Simulation summary

- Na6Se4Zn in P63mc, hexagonal: r²SCAN lattice constant a 9.261 Å, lattice constant c 7.143 Å, density 3.250 g/cm³, mean distance to the nearest neighbour 2.695 Å, mean distance from Se to its nearest neighbour 2.475 Å; vs expt.: a = 9.311 Å (300 K, powder XRD)
- zirconium nitride (ZrN) in P63/mmc, hexagonal: GGA-PBEsol (remark: doubtful) mean Fermi velocity 4.751 10⁵ m/s
- AsIn2P in R3m, rhombohedral, (11-20) surface plane, 8.5 Å thin film: GGA-PBEsol electron affinity 4.03 eV
- AsPtSr in P63/mmc, hexagonal, (11-20) surface plane, 8.6 Å thin film: DFT-LDA work function 3.93 eV
- Cd2MgS4Zn in Cm, monoclinic: PET-OMAD-S+D3(BJ) (machine-learned potential) bulk modulus 66 GPa
- Mo4S6SeTe, freestanding sheet: DFT-LDA (remark: doubtful: it includes the strain energy of another functional's geometry) energy of mixing from Mo2S3Se and Mo2S3Te as such sheets 1.856 meV/atom
- GeN8Si2Sn3 in Pm, monoclinic: GGA-PBE lattice constant a 8.124 Å, lattice constant b 3.198 Å, lattice constant c 8.365 Å, density 5.162 g/cm³, mean distance to the nearest neighbour 1.855 Å, β of the conventional cell 117.9 °
- FeOCl in Pmmn: LDA+U largest spin moment on one atom 4.086 μB
- 2H-zinc sulfide, (11-20) surface plane, 5.7 Å thin film: GGA-PBEsol electron affinity 3.44 eV; vs expt.: ZnS (phase not stated): electron affinity 3.9 eV (300 K)
- SiGe in Pnma, (100) surface, 19.6 Å film, hydrogen-capped: HSE computed smallest direct gap 1.109 eV
- BC8 germanium, (110) surface plane, H-terminated 4.9 Å slab: DFT-LDA ionization energy 4.97 eV
- MoTe4W in Pmn21, orthorhombic, freestanding sheet, 2-layer slab: optB86b-vdW (remark: doubtful) work function 4.58 eV
- CoGeMgO4 in Imma, orthorhombic: GGA-PBEsol largest spin moment on one atom 2.306 μB
- Ca6GeO2Sn in Fm-3m, cubic: HSE computed band gap 0.40 eV
- wurtzite copper(I) bromide: GGA-PBE volume 23.5 Å³/atom; vs expt.: volume 23.77 Å³/atom (diffraction)
- F4InNa in R-3m, rhombohedral, (11-20) surface plane, 5.8 Å thin film: GGA-PBE computed smallest direct gap 4.465 eV